DFT results

When Ga2S3 [R-3c] (+3.6% biaxial strain in the (0001) plane, other dimensions held) is calculated with GGA-PBE, the strain energy per atom is 27.86 meV per atom and the mean biaxial stress (tension positive) is 6.282 GPa.
We ran PW91 on HfZrTi4N6 [C2/m] and found that its V/N is 10.5 Å³/atom.
We ran GGA-PBEsol on Ga7AlN8 [P3m1] (-2% biaxial strain in the (0001) plane) and found that its lattice parameter along the a axis is 3.109 Å, its lattice parameter c is 20.85 Å, its mass per unit volume is 5.966 g/cm^3, its mean nearest-neighbour distance is 1.913 Å, its shortest Al–neighbor distance in the first coordination shell is 1.889 Å and its maximum first-shell bond length around aluminum is 1.894 Å.
When Cs2TiGe3O9 [P63/m] (+1.5% biaxial strain in the (0001) plane) is calculated with GGA-PBE, the conduction-band effective mass is 0.91 m₀.
When Pd3NiGeSi3 [Pm] is calculated with SevenNet-l3i5 (machine-learned potential), the G_VRH is 32.59 GPa, the VRH Young's modulus is 91.33 GPa, the Poisson's ratio (Voigt–Reuss–Hill average) is 0.401, the vL (polycrystal) is 5.116 km s⁻¹, the transverse elastic wave velocity in the polycrystal is 2.080 km s⁻¹ and the Debye temperature from elastic wave velocities is 286.0 K.
Experimentally, NaSnP (P63mc) has an optical gap of 0.95 eV (from a Tauc plot for an indirect gap, at an unstated temperature, by diffuse reflectance). We ran r2SCAN meta-GGA on NaSnP [P63mc] and found that its computed Eg is 0.87 eV.
When Zr2SnHfO8 [I-42m] is calculated with GGA-PBE, the lowest zone-center optical phonon frequency (negative if imaginary) is 48.54 1/cm.
When AlTaO4 [P1] (Cm order with 62% unlike pairs) is calculated with GGA-PBE (remark: doubtful: it includes the strain energy of another functional's geometry), the configurational energy (Cmc21 ordering taken as zero) is -60.51 meV per atom.
When Li2Zn3Te4 [P-43m] (-1.6% biaxial strain in the (111) plane) is calculated with GGA-PBEsol, the lattice parameter along the a axis is 6.120 Å, the mass per unit volume is 5.222 g/cm^3, the mean nearest-neighbour distance is 2.639 Å, the shortest Te–neighbor distance in the first coordination shell is 2.626 Å, the maximum first-shell bond length around tellurium is 2.679 Å and the strain component in the direction normal to (111) is 1.148 %.
When AgCuSe [P4/nmm] (+0.5% uniaxial strain along [110]) is calculated with GGA-PBEsol, the strain energy per atom is 0.033 meV per atom and the tension-positive uniaxial stress is 0.130 GPa.
We ran GGA-PBE on ZrPdSi2 [Pmn21] (+2% uniaxial strain along [001]) and found that its mean density of states in a window of roughly ±0.2 eV centred on EF is 0.286 states/eV per atom.
We ran GGA-PBEsol on InCuO [Cmme] (remark: doubtful) and found that its lattice constant b is 8.589 Å, its lattice parameter c is 3.923 Å, its shortest In–neighbor distance in the first coordination shell is 2.321 Å and its maximum first-shell bond length around indium is 2.321 Å.
When BiGaSe2Te [R3m] is calculated with PET-MAD-S 1.6 (machine-learned potential) (remark: doubtful: it includes the strain energy of another functional's geometry), the ΔHf is -0.35 eV/atom.
When Pt2Ru2GeSi3 [Pm] (-1.5% biaxial strain in the (001) plane) is calculated with r2SCAN meta-GGA, the lattice parameter along the a axis is 5.584 Å, the lattice constant b is 3.152 Å, the lattice parameter c is 6.475 Å, the mass per unit volume is 10.92 g/cm^3, the mean nearest-neighbour distance is 2.414 Å and the shortest Si–neighbor distance in the first coordination shell is 2.390 Å.
When Sc2YN3 [P-3m1] (+1% biaxial strain in the (0001) plane) is calculated with DFT-LDA, the mean density of states in a window of roughly ±0.2 eV centred on EF is 0.030 states/eV per atom.
When VFeB [P-62m] is calculated with MACE-MPA-0 (machine-learned potential), the bulk modulus K is 218 GPa.
We ran MACE-MPA-0 (machine-learned potential) on Ga2AlBSb4 [Cm] and found that its G_VRH is 24.91 GPa, its VRH Young's modulus is 65.08 GPa, its Poisson's ratio (Voigt–Reuss–Hill average) is 0.306, its Vickers hardness (empirical model) is 3.761 GPa, its vL (polycrystal) is 4.162 km s⁻¹ and its transverse elastic wave velocity in the polycrystal is 2.199 km s⁻¹.
When CsCl-type PtAl is calculated with GGA-PBEsol (remark: without LO-TO splitting), the ω_max(Γ) is 226 1/cm.
We ran PET-OMAD-S (machine-learned potential) on AgSn2 [P6/mmm] (at 2 GPa) and found that its V/N is 22.6 Å³/atom.
When Pb2HfTiO6 [P4mm] is calculated with revPBE (remark: doubtful: it includes the strain energy of another functional's geometry), the ΔHf is -2.25 eV/atom.
When Eu2ZnAl3 [R-3m] is calculated with GGA-PBEsol (remark: doubtful), the mean density of states in a window of roughly ±0.2 eV centred on EF is 1.216 states/eV per atom and the DOS spin polarization near EF is 54.71 %.
We ran DFT-LDA on InB2AlN4 [P-4m2] and found that its V/N is 8.8 Å³/atom.
We ran DFT-LDA on TlCdLaMoO6 [F-43m] (remark: doubtful: it includes the strain energy of another functional's geometry) and found that its ΔHf is -2.03 eV/atom.
When VNbO4 [P-421m] (spins alternating (100) planes) is calculated with GGA-PBE, the maximum atom-resolved spin moment is 1.493 μ_B and the total energy referenced to the ferromagnetically initialised calculation is 148.7 meV per V atom.